Calculated properties

When Rb3SeO4H in P-43m is calculated with SG4, the volume is 22.2 Å³/atom.
When Mn2OsSi in Pmmm (-1.2% biaxial strain in the (100) plane) is calculated with OFR2 (remark: doubtful), the volume is 11.9 Å³/atom.
When CsCl-type RuSi in Pm-3m is calculated with vdW-DF-cx, the volume is 12.5 Å³/atom.
When Hg3Cu in Pm-3m is calculated with MACE-MPA-0 (machine-learned potential), the volume is 20.7 Å³/atom.
When Tl2HSeBr in P2_1/m (+1.2% biaxial strain in the (001) plane) is calculated with DFT (r2SCAN), the volume is 28.7 Å³/atom.
When unstrained Pt3In (Pm-3m) is measured, the volume is 15.86 Å³/atom (diffraction). When L12 Pt3In (+3.6% uniaxial strain along [001]) is calculated with PET-OMat-S (machine-learned potential), the volume is 16.7 Å³/atom.
When Al2TeSe4 in I4/m (+2% biaxial strain in the (001) plane) is calculated with DFT-PBEsol, the volume is 26.0 Å³/atom.
We ran DFT (r2SCAN) on Ti4WRu in P4/mmm and found that its volume is 15.8 Å³/atom.
When TaCo2B2 in I4/mmm is calculated with DFT (r2SCAN), the volume is 9.5 Å³/atom.
We ran DFT (r2SCAN) on Sc3Co in P6_3/mmc and found that its volume is 19.3 Å³/atom.
When AgTlInAlF6 in F-43m is calculated with DFT-PBEsol, the volume is 15.2 Å³/atom.
When Hf3Ge3N8 in R-3m (-3% biaxial strain in the (11-20) plane) is calculated with OFR2, the volume is 11.3 Å³/atom.
Experiment gives HgIn2Se4 (I-4) a volume of 28.00 Å³/atom (diffraction). We ran PET-OMAD-S (machine-learned potential) on HgIn2Se4 in P-42m and found that its volume is 28.3 Å³/atom.
We ran PET-OMat-S (machine-learned potential) on Zr3CuAu5Al3 in Imm2 and found that its volume is 17.9 Å³/atom.
We ran Tersoff (force field) on Si5C in P3m1 and found that its volume is 16.3 Å³/atom.
We ran PET-OMat-S (machine-learned potential) on BaIr2BAs in I4mm and found that its volume is 19.9 Å³/atom.